Calculations on bridgmanite (magnesium metasilicate) with rigid-ion Morse (force field) yield a volume per atom of 8.7 Å^3/atom. In the lab, it shows a volume of 8.13 Å³/atom (diffraction).

With DFT-r2SCAN, we obtain for cubic niobium(III) nitride (under an applied pressure of 4.5 GPa) a volume per atom of 10.9 Å^3/atom. In the lab, NbN (Fm-3m) at ambient pressure shows a volume of 10.50 Å³/atom (diffraction).

With PET-OMat-S+D3(BJ) (machine-learned potential), we obtain for ordered Mg2Cd0.5Zn0.5As2 (space group Pm) a volume per atom of 20.3 Å^3/atom.

With MACE-MPA-0 (machine-learned potential), we obtain for SnVSe4 (space group Pc) a volume per atom of 23.6 Å^3/atom.

With PET-OMAD-S (machine-learned potential), we obtain for rubidium aluminate (RbAlO2) (space group Fd-3m) (biaxial ε∥ = -1.5%, (110) plane) a volume per atom of 16.0 Å^3/atom. When unstrained RbAlO2 (Fd-3m) is measured, the volume is 15.47 Å³/atom (diffraction).

With DFT (LDA), we obtain for TlSe-type TlInTe2 (space group I4/mcm) (-1% biaxial strain in the (110) plane) a volume per atom of 29.8 Å^3/atom. In the lab, unstrained TlInTe2 (I4/mcm) shows a volume of 32.38 Å³/atom (diffraction).

With SevenNet-l3i5 (machine-learned potential), we obtain for Sr2BiNbO6 (space group P4/mmm) a volume per atom of 15.6 Å^3/atom.

With GFN1-xTB (tight binding), we obtain for ordered Ge0.75Sn0.25 (space group P3m1) a volume per atom of 26.3 Å^3/atom.

Calculations on Ruddlesden-Popper distrontium titanate (space group I4/mmm) (+2% uniaxial deformation along [100]) with DFT (LDA) yield a volume per atom of 13.1 Å^3/atom. As measured, unstrained Sr2TiO4 (I4/mmm) has a volume of 13.58 Å³/atom (diffraction).

Calculations on NaTlSb2Se4 (space group C2/m) (+1% uniaxial deformation along [001]) with DFT-PBE yield a volume per atom of 28.5 Å^3/atom.

With rev-vdW-DF2, we obtain for L12 Ni3Fe (space group Pm-3m) (+1% biaxial strain in the (001) plane) a volume per atom of 10.9 Å^3/atom. As measured, unstrained Ni3Fe (Pm-3m) has a volume of 11.14 Å³/atom (diffraction).

Calculations on wurtzite InN (space group P63mc) with DFT-PBEsol yield a volume per atom of 15.5 Å^3/atom. As measured, it has a volume of 15.39 Å³/atom (diffraction).